compound	symmetry	case	measured	functional	remark	bulk elastic modulus [GPa]
WNbIr2O8	Pmmm	-	-	MACE-MPA-0 (machine-learned potential)	-	223
SiGe	R-3m	at the lattice parameters of SiSn	-	r²SCAN	-	21
MgCd3 intermetallic	P-6m2	-	MgCd3 (P63/mmc): bulk modulus 40.1 GPa (Voigt average from measured stiffnesses)	PET-OMat-S (machine-learned potential)	-	38
Ga2InSbAs2	P3m1	-	-	optB88-vdW	-	51
WMoTe4	P-6m2	-	-	rVV10	-	40
In4P3As	Cm	-	-	r²SCAN+D3(BJ)	-	68
zinc-blende GaSb	F-43m	-	bulk modulus 56 GPa (zincblende)	PET-MAD-S 1.6+D3(BJ) (machine-learned potential)	-	51
Zn7HgSeTe7	Pm	-	-	Stillinger-Weber (force field)	-	57
copper aluminum chromium sulfide CuAlCr2S6	R3	-	-	MACE-MPA-0 (machine-learned potential)	-	61
Sr2PbTiO6	P4/mmm	-	-	GGA-PBEsol	-	152
yttrium scandium phosphide YScP2	P4/mmm	-	-	GGA-PBEsol	-	96
cubic perovskite CaCsF3	Pm-3m	-	bulk modulus 50.9 GPa (from measured elastic constants)	PBE+U	-	47
rocksalt InN	-	-	bulk modulus 163 GPa (rock-salt, high-pressure phase, zero-pressure value, energy-dispersive XRD)	DFT-LDA	-	185
KAsGeO	R3m	-	-	MACE-MPA-0 (machine-learned potential)	doubtful: it relaxed to a cell whose proportions differ from the given one's by over 8%	12
Pt	Fm-3m	-	bulk modulus 276 GPa (fcc, 298 K, annealed)	GGA-PBE	-	253
hafnium tantalum silicide HfTa2Si6	C222	-	-	PET-OMat-S (machine-learned potential)	-	167
magnesium cadmium zinc oxide MgCd3Zn2O6	P3m1	-	-	SevenNet-0 (machine-learned potential)	-	103
sodium lithium sulfide NaLiS2	P-6m2	-	-	MACE-MPA-0+D3(BJ) (machine-learned potential)	-	33
strontium cadmium tin hydride SrCdSnH2	P3m1	-	-	MACE-MPA-0 (machine-learned potential)	-	42
YScNi2Ga10	Pmmm	-	-	MACE-MPA-0 (machine-learned potential)	-	88
CoPd2NiGe4	Pm	-	-	DFT-LDA	-	166
rock-salt NdSe	Fm-3m	-	-	GGA-PBE	-	64
hexagonal GaP	-	-	GaP (F-43m): bulk modulus 88.7 GPa	GGA-PBE	-	76
Al3In3PAs5	P3m1	-	-	PET-OMAD-S (machine-learned potential)	-	62